[HSE06 hybrid DFT] BaZnO₂ (barium zincate) (P3₁21, #152): computed minimum vertical gap between the valence and conduction bands = 3.96 eV
[PBE linear response, mean field] Fe₂IrSi (P4/nmm, #129), transition: Curie: linear-response mean-field estimate of the Curie point = 1723 K
[HSE06 hybrid DFT] Zn3In2S6 (P3m1): computed minimum vertical gap between the valence and conduction bands = 0.77 eV; vs measured: band gap 2.8 eV (optical absorption)
[r²SCAN+rVV10] Rb₂LiRhBr₆ (P3̄m1, #164): net magnetization = 0.0 μB per atom
[r²SCAN+U] SrLaTiO₄ (Fmm2, #42): highest magnetic moment on any atom = 0.61 μ_B, magnetisation μ0M = 0.00 T, FM stabilisation energy against the most favourable competing order = -19 meV per magnetic atom
[r²SCAN+D4] PO₂ (R3, #146): ΔHf = -1.9 eV atom⁻¹
[r²SCAN+rVV10] Na2Mg7C18Cl16 (P-3m1): net magnetization = 0.0 μB per atom
[r2SCAN meta-GGA] Zr₄Bi₃ (I4̄3d, #220): volume = 25 Å3/atom
[DFT (PBE)] LaCr₂Ge₂ (I4/mmm, #139): density = 6.72 g/cc, decomposition energy (negative if stable) = 73 meV atom⁻¹, cohesive energy of the solid = 4.36 eV atom⁻¹, density of states at the Fermi energy = 0.54 per eV per atom
[PBE0] PbCd2F6 (Immm): net magnetization = 0.0 μB per atom
[r²SCAN+U] A-site-ordered perovskite YCu₃Fe₄O₁₂: highest magnetic moment on any atom = 3.90 μ_B, magnetisation μ0M = 0.00 T, FM stabilisation energy against the most favourable competing order = -200 meV per magnetic atom
[r2SCAN meta-GGA] KPF₆ (potassium hexafluorophosphate) (Immm, #71): density = 2.75 g/cc, decomposition energy (negative if stable) = 13 meV atom⁻¹, cohesive energy of the solid = 4.20 eV atom⁻¹; vs measured: KPF6 (phase not stated): density 2.55 g/cm³ (298 K)
[r²SCAN+rVV10] Pb₃EuSe₄ (Cmmm, #65): bulk elastic modulus = 54 GPa
[r2SCAN meta-GGA] BaTcO₃ (P6₃/mmc, #194): net magnetization = 0.0 μB per atom
[r2SCAN meta-GGA] Fe₉Co₄Si₃ (Fm3̄m, #225): ΔHf = -0.3 eV atom⁻¹
[r2SCAN meta-GGA] Ti₃Mn₂Sb₃O (P6₃/mcm, #193): density = 7.14 g/cc, decomposition energy (negative if stable) = 158 meV atom⁻¹, cohesive energy of the solid = 4.22 eV atom⁻¹, density of states at the Fermi energy = 0.43 per eV per atom